Simulation summary

Q: What does vdW-DF2 give for BaSr3Pt4Ni4 (Pmm2)?
A: The V/N is 21.0 Å3/atom.

As measured, unstrained PdTe2 (P-3m1) has a volume of 23.90 Å³/atom (113 K, diffraction).
Q: What does DFT-r2SCAN give for CdI2-type PdTe2 ([11-20] axis strained uniaxially by -2%)?
A: The V/N is 25.0 Å3/atom.

Task: estimate the DFT-PBEsol result for CdHgSb2As2 (No. 6).
Answer: V/N 24.7 Å3/atom

When LaS2 (Pnma) is measured, the volume is 22.93 Å³/atom (diffraction).
Task: estimate the PBEsol+D3(BJ) result for monoclinic LaS2.
Answer: V/N 21.4 Å3/atom